Simulation summary

Measurements on SnSe (Pnma) find a formation enthalpy of -91 kJ/mol (298 K, thermochemical tables). HSE06 gives stannous selenide [P6$_{3}$mc] an E$_{f}$ of -0.34 eV atom⁻¹.
r2SCAN+U predicts that Na$_{4}$Li$_{2}$Fe$_{3}$(PO$_{4}$)$_{4}$ [P$\bar{1}$] (remark: the magnetic order is undecided) has a net magnetization of 0.14 μB per atom.
r2SCAN, with HSE06's ε∞ predicts that gadolinium metaborate [C2/m] has a maximum zone-center phonon frequency with LO-TO splitting of 1555 cm-1.
Boltzmann equation in PET-MAD, on a structure that the potential relaxed and DFT didn't predicts that ZnBeSe$_{2}$ [I$\bar{4}$2d] (temperature: 300) has a κ$_{C}$/(κ$_{P}$ + κ$_{C}$) at 300 K (phonon BTE, ML potential) of 0.87 %, a fraction of the scattering of heat-carrying phonons arising from four-phonon (4ph) processes at 300 K in a Boltzmann transport calculation with a machine learning interatomic potential (MLIP) of 7.9 %, a MFP below which phonons contribute 50% of κ$_{lat}$ at 300 K (ML potential, BTE) of 165.1 nm, an a-axis lattice thermal conductivity at 300 K (BTE, machine-learned potential) of 18.72 W/m-K, a κ$_{ph}$,b (300 K, MLIP + BTE) of 18.72 W/m-K and a lattice thermal conductivity along [001] at 300 K obtained by solving the BTE with MLIP force constants of 17.67 W/m-K.
G₀W₀@r2SCAN predicts that Mg2Hf2(CN2)3N2 [R-3m] has a G₀W₀ onset energy for fast impact ionization by hot electrons of 8 eV, a theoretical E$_{g}$ (G0W0, as used in the ionization rates) of 3.93 eV, a G0W0 onset energy for rapid impact ionization by hot holes of 13.3 eV and a one-shot GW lifetime of electrons 15 eV above the bottom of the conduction band of 0.90 fs.
r2SCAN+rVV10 gives PtSiS [P2$_{1}$3] a ρ$_{calc}$ of 8.72 g/cm^3, an energy above the lowest-energy combination of other phases of 36 meV/atom and a cohesive energy per atom of 5.47 eV atom⁻¹.
r2SCAN+rVV10 predicts that the (40$\bar{4}$1) facet of Freon 13 [R3m] has an E$_{surf}$ of 0.09 J m⁻².
In experiments on TlSbS2 (P-1), the band gap is 1.56 eV (300 K, indirect, reflectivity). DD-r2SCANH with spin-orbit coupling gives weissbergite (thallium antimony disulfide) [P$\bar{1}$] a theoretical electronic band gap of 2.19 eV.
r²SCAN predicts that hafnium monosulfide [Fm$\bar{3}$m] has a ρ$_{calc}$ of 10.26 g/cm^3, an energy above the lowest-energy combination of other phases of 445 meV/atom, a cohesive energy per atom of 5.94 eV atom⁻¹ and a D(E$_{F}$) of 0.58 per eV per atom.
Boltzmann transport at a constant relaxation time (r2SCAN's bands fitted to HSE06's, with spin-orbit coupling) predicts that Sr$_{4}$PtAs$_{2}$ [I$\bar{4}$2d] (temperature: 600, bands: hse06, doping: 19) has a thermopower at 600 K for 10¹⁹ cm⁻³ hole doping within the constant scattering time approximation of 506 uV/K, a hole inertial (conductivity) effective mass at 600 K for p = 10¹⁹ cm⁻³ of 2.30 m0, a Fermi surface complexity factor at a hole concentration of 10¹⁹ cm⁻³ and 600 K of 1.2, a maximum p-type power factor at 600 K (τ = 10 fs) of 16.1 μW/(cm K²), a peak thermoelectric power factor (PF) for holes along the most favourable axis at 600 K with a constant relaxation time of 10 fs of 16.8 μW/(cm K²) and a p-type PF_best/PF_worst at 600 K and the optimal doping for the best axis of 1.1.
AMSET without the carriers' screening of phonons (r2SCAN's bands fitted to HSE06's, with spin-orbit coupling) gives Lu$_{3}$Cu$_{3}$Sb$_{4}$ [I$\bar{4}$3d] (temperature: 600, bands: hse06, carriers: holes, doping: 19) a hole mobility at 600 K (AMSET) of 55 cm² V⁻¹ s⁻¹, a second-best-axis μ$_{p}$ at 600 K computed with AMSET of 55 cm² V⁻¹ s⁻¹, a fraction of hole scattering due to polar phonons in the pure crystal at 600 K of 95 %, an intrinsic hole–polar-phonon scattering rate at 600 K of 39.9 per ps, an AMSET carrier mobility at a p-type doping level of 10¹⁹ cm⁻³ and T = 600 K of 49 cm² V⁻¹ s⁻¹ and an AMSET electrical conductivity at 600 K for a hole concentration of 10¹⁹ cm⁻³ of 78 S/cm.
r²SCAN gives TaNbO2 [R-3m] an E$_{f}$ of -2.20 eV atom⁻¹.
Boltzmann equation in PET-MAD, on a structure that the potential relaxed and DFT didn't gives K$_{2}$NaLiSi$_{4}$ [P2$_{1}$/c] (temperature: 300) a Tr(κ$_{L}$)/3 at 300 K (BTE, ML interatomic potential) of 0.76 W/m-K, a BTE-calculated κ$_{latt}$ in the direction of easiest heat flow at 300 K (ML interatomic potential) of 0.82 W/m-K, a min. principal κ$_{L}$ (300 K, BTE, MLIP) of 0.65 W/m-K, a κ$_{L}$,max/κ$_{L}$,min at 300 K (MLIP, BTE) of 1.26, an average lattice thermal conductivity without isotope scattering at 300 K from the Boltzmann transport equation with a machine-learned interatomic potential of 0.76 W/m-K and a mode-averaged relative phonon linewidth ⟨Γ/ω⟩ (MLFF + BTE, 300 K) of 3.50 %.
the Bethe-Salpeter equation (on r2SCAN's bands) gives BaGeSe$_{2}$ [Cc] a BSE binding energy of the lowest singlet exciton of 0.187 eV, a first bright exciton energy above S$_{1}$ of 0.000 meV, an E(first non-dark singlet) − E(S$_{1}$) of 0.000 meV and a singlet–triplet energy gap ΔE$_{ST}$ of 178.2 meV.
r²SCAN gives Nb3Re4Al2 [I4/mmm] a volume per atom of 15.6 Å3/atom.
r2SCAN+rVV10 predicts that Hg$_{3}$TaW$_{2}$S$_{6}$ [Pmc2$_{1}$] has a B$_{0}$ of 54 GPa.
r²SCAN gives B2P2O7F2 [P-1] a net magnetization of 0.00 μB per atom.
r²SCAN gives Ti$_{3}$N [P6$_{3}$22] a modulus of elasticity in shear of 77 GPa and a modulus of elasticity of 201 GPa.
r²SCAN gives CrNiAl2 [P4/mmm] a modulus of elasticity in shear of 77 GPa and a modulus of elasticity of 191 GPa.
an optimally tuned hybrid (PBE-based) gives CaGa3AlThN6 [P1] a tuned short-range exact-exchange admixture of 22.2 % and a quadratic spread of the Wannier function used to tune the functional of 1.65 Å².
r²SCAN gives the (111) facet of Mg$_{3}$InGaSn$_{3}$Sb$_{8}$ [P$\bar{4}$] (remark: may be polar) an E$_{surf}$ of 0.54 J m⁻².
r2SCAN+rVV10 gives the (111) surface of Sc2MgAl5 [P4/mmm] a workfunction of 3.98 eV.
r²SCAN gives RhBO$_{3}$ [Cmcm] a ρ$_{calc}$ of 5.68 g/cm^3, an energy above the lowest-energy combination of other phases of 75 meV/atom and a cohesive energy per atom of 5.71 eV atom⁻¹.
r²SCAN gives BiScS3 [Pnma] a net magnetization of 0.00 μB per atom.
r²SCAN gives Ca$_{2}$AgO$_{3}$ [Aem2] a net magnetization of 0.00 μB per atom.
HSE06 predicts that ZnSiSe$_{3}$ [Cm] has a theoretical minimum vertical gap between the valence and conduction bands of 1.39 eV.
r2SCANh predicts that Zr$_{2}$TiN$_{4}$ [I$\bar{4}$2d] has a theoretical electronic band gap of 1.25 eV.
r2SCAN+DMFT at 600 K with a fixed double counting predicts that Ta$_{2}$VCo$_{20}$B$_{6}$ [Fm$\bar{3}$m] (double counting: fixed, bands: r2scan, kelvin: 600) has a relative change in resistivity for a tenfold reduction in the assumed scattering rate of 42 % and a κ$_{e}$(600 K) from paramagnetic DMFT of 13.3 W/m-K.
HSE06 gives K$_{2}$TaSbO$_{6}$ [P4/mmm] a theoretical minimum vertical gap between the valence and conduction bands of 3.19 eV, a ρ$_{calc}$ of 6.33 g/cm^3 and an energy above the lowest-energy combination of other phases of 47 meV/atom.
r²SCAN predicts that Mo$_{2}$Si [I4/mcm] has a volume per atom of 14.4 Å3/atom.
G₀W₀@r2SCAN, with spin-orbit coupling where it matters, averaged at 300 K, over all directions gives K2Pd3Te4 [Fddd] (start: r²SCAN, carriers: electrons) an average electron effective mass (G0W0) of 0.55 m0.
r²SCAN predicts that Co$_{3}$Si$_{8}$ [Pm$\bar{3}$m] has a net magnetization of 0.00 μB per atom.